Computed values

compound & symmetry & functional & atomic volume [Å^3/atom] & lab value \\
\hline
ordered Sn0.5Si0.5O2 & Cmcm, No. 63 & HSE06 & 11.8 & - \\
AgRbSe & Pnma, No. 62 & r2SCAN+rVV10 & 37.2 & - \\
F3Ga & R-3c, No. 167 & HSE06+D3 & 11.6 & volume 11.77 Å³/atom (293 K, diffraction) \\
Al2Li & I41/amd, No. 141 & r2SCAN & 16.1 & - \\
LuNa5O16W4 & C2/m, No. 12 & r2SCAN & 14.5 & LuNa5O16W4 (I41/a): volume 14.06 Å³/atom (diffraction) \\
Ac2OsTe & Fm-3m, No. 225 & r2SCAN & 29.6 & - \\
MgZn2-type Cd2Yb & - & r2SCAN & 24.1 & - \\
V4AlGeC2 & Pmma & r2SCAN & 11.7 & - \\
hexagonal Ni3Sn & - & PBEsol & 12.4 & volume 12.89 Å³/atom (diffraction) \\
BeHfRh2 & Fm-3m, No. 225 & r2SCAN & 14.1 & - \\
Tl2Se2S & Cmc21 & r2SCAN+rVV10 & 28.3 & - \\
AuBaSn3 & P4/nmm, No. 129 & r2SCAN & 28.9 & AuBaSn3 (I4mm): volume 27.75 Å³/atom (293 K, diffraction) \\